Calculated properties

LDA gives ThCr2Si2-type LaCo2P2 (P = 2 GPa) a density of states within about 0.2 eV of the Fermi level of 0.821 states/eV per atom, a spin polarisation near the Fermi level of 17.08 % and a largest spin moment on one atom of 0.412 μB. Experimentally, LaCo2P2 (tetragonal ThCr2Si2-type, I4/mmm) at ambient pressure has an ordered moment of 0.44 μB (for Co, neutron powder diffraction).

AM05 gives Pt2CdGa (P4/mmm) a density of states within about 0.2 eV of the Fermi level of 0.310 states/eV per atom and a mean Fermi velocity of 7.751 10⁵ m/s.

r2SCAN predicts that LaTaNbPt2 (I-4m2) has a density of states within about 0.2 eV of the Fermi level of 1.221 states/eV per atom.

rVV10 predicts that WPtS3Se (P3m1) has a density of states within about 0.2 eV of the Fermi level of 0.182 states/eV per atom, a shear modulus (Hill average) of 30.21 GPa, a Young's modulus (Hill average) of 75.34 GPa, an elastic constant C11 of 155.3 GPa, an elastic constant C12 of 38.87 GPa and an elastic constant C13 of 25.88 GPa.

LDA predicts that LiZn2GaAl (I-4m2) has a density of states within about 0.2 eV of the Fermi level of 0.389 states/eV per atom.

HSE06 predicts that hexagonal Pd2Ge ([0001]–[11-20] shear strain: +1.8%) has a density of states within about 0.2 eV of the Fermi level of 0.188 states/eV per atom, an energy relative to the unstrained cell of 1.368 meV/atom and a shear stress of 1.628 GPa.

r²SCAN+SOC predicts that Cu4ZnGe2 (P4/mmm) has a density of states within about 0.2 eV of the Fermi level of 0.248 states/eV per atom.

r2SCAN gives Sr2CaAl (P4/mmm) a density of states within about 0.2 eV of the Fermi level of 0.738 states/eV per atom, a mean Fermi velocity of 3.927 10⁵ m/s, a Drude plasma energy (mean over directions) of 3.450 eV, a Drude plasma energy (in the basal plane) of 3.302 eV, a Drude plasma energy (along c) of 3.729 eV and a resistivity times mean free path, ρλ (mean over directions) of 20.52 10⁻¹⁶ Ω m².

rVV10 gives Pt3Se4Te2 (P3m1) (-0.8% uniaxial strain along [11-20]) a density of states within about 0.2 eV of the Fermi level of 0.346 states/eV per atom, an energy relative to the unstrained cell of 0.464 meV/atom and a uniaxial stress, positive in tension of -0.823 GPa.

r2SCAN predicts that La2IrTe (R-3m) has a density of states within about 0.2 eV of the Fermi level of 0.648 states/eV per atom and a mean Fermi velocity of 4.151 10⁵ m/s.

HSE06 gives AlTaPt2 (Pmm2) (lattice fixed to that of MgTaPt2) a density of states within about 0.2 eV of the Fermi level of 0.318 states/eV per atom and a mean Fermi velocity of 6.273 10⁵ m/s.

mBEEF predicts that Ta4GeSn3 (P-43m) (remark: doubtful) has a density of states within about 0.2 eV of the Fermi level of 0.942 states/eV per atom.